{"compound": "GaGeTe", "space_group": "R-3m", "method": "r2SCAN+D4", "total magnetic moment per atom [μB/atom]": 0.00}
{"compound": "cubic tin telluride Sn₃Te₄", "space_group": "Pm3̄m, No. 221", "method": "r2SCAN+rVV10", "shear modulus [GPa]": 12, "E-modulus [GPa]": 34}
{"compound": "monoclinic ordered Sc₀.₁₂₅Al₀.₈₇₅N (010)", "space_group": "Cm, No. 8", "method": "r2SCAN+rVV10", "γ_surf [J/m^2]": 3.44}
{"compound": "orthorhombic magnesium metaborate (MgB₂O₄)", "space_group": "Pbcn, No. 60", "method": "r2SCAN+rVV10", "volumetric mass density [g/cm³]": 2.74, "energy above the convex hull of competing phases [meV/atom]": 64, "cohesive energy Ec [eV/atom]": 6.39}
{"compound": "BiSbTe2S", "space_group": "R3m", "method": "HSE", "theoretical electronic band gap [eV]": 0.54}
{"compound": "orthorhombic cesium lanthanum silver sulfide CsLa₂AgS₄", "space_group": "Cmcm, No. 63", "method": "r2SCAN+rVV10", "total magnetic moment per atom [μB/atom]": 0.00}
{"compound": "tetragonal tungsten digermanide (WGe₂)", "space_group": "I4/mmm, No. 139", "method": "r²SCAN", "theoretical electronic band gap [eV]": 0.00}
{"compound": "orthorhombic copper mercury aluminum telluride CuHg₂AlTe₄", "space_group": "Pmn2₁, No. 31", "method": "Slack's formula on r2SCAN's elastic constants", "Slack-model lattice thermal conductivity κL at 300 K [W/m·K]": 0.9}
{"compound": "LaRhGa4", "space_group": "Cmcm", "method": "r²SCAN", "volumetric mass density [g/cm³]": 7.56, "cohesive energy Ec [eV/atom]": 4.14, "DOS(EF) [per eV per atom]": 0.30}
{"compound": "rhombohedral niobium nitride Nb₃N₂", "space_group": "R3̄c, No. 167", "system": "temperature: 300, mass of: N, mass: 35.0", "method": "Boltzmann equation in r2SCAN, with N's mass set to 35", "mean fractional linewidth ⟨Γ/ω⟩ at T = 300 K from the phonon BTE (r2SCAN, one element assigned a different mass) [%]": 0.32, "share of κ_lat due to interband phonon tunnelling at 300 K (r2SCAN, Boltzmann equation, mass substitution on one element) [%]": 0.50, "Γ_4ph/Γ_total of heat-carrying phonons at 300 K (r2SCAN, BTE, mass of one element changed) [%]": 2.1, "mean free path above which phonons carry half of the heat at 300 K (Boltzmann transport equation, r²SCAN, altered mass for one element) [nm]": 93.2}
{"compound": "rhombohedral Rh-Cu compound Rh₃Cu (101̄7)", "space_group": "R3̄m, No. 166", "method": "r²SCAN", "WF [eV]": 4.83}
{"compound": "monoclinic WCaSr₂O₆", "method": "HSE", "theoretical minimum direct band gap [eV]": 4.72, "theoretical band gap with SOC [eV]": 4.62, "experiment": "band gap 3.51 eV (double perovskite, powder, optical gap quoted from earlier work), optical gap 3.6 eV (at room temperature, from the onset of optical absorption)"}